Cd2 Mg1 S1 Te2 (space group #44), +2% biaxial strain in the (100) plane / GGA-PBE (remark: without LO-TO splitting) / top zone-centre optical mode: 284 1/cm
Ga2 N1 P1 (space group #115), -2.4% uniaxial strain along [100] / PET-MAD-S 1.6 (machine-learned potential) (remark: without LO-TO splitting) / top zone-centre optical mode: 525 1/cm
rhombohedral molybdenum disulfide, at 1.5 GPa / GFN1-xTB (tight binding) (remark: doubtful: it relaxed to a cell whose proportions differ from the given one's by over 8%; without LO-TO splitting) / top zone-centre optical mode: 409 1/cm; vs lab value: MoS2 (P63/mmc) at ambient pressure: highest zone-centre phonon 470 cm⁻¹ (300 K, infrared reflectivity)
zincblende SiGe, +1% biaxial strain in the (001) plane, other dimensions held / r²SCAN (remark: without LO-TO splitting) / top zone-centre optical mode: 407 1/cm; vs lab value: Si0.5Ge0.5 (diamond-type random alloy, Fd-3m): highest zone-centre phonon 490 cm⁻¹ (film, 300 K, Raman scattering)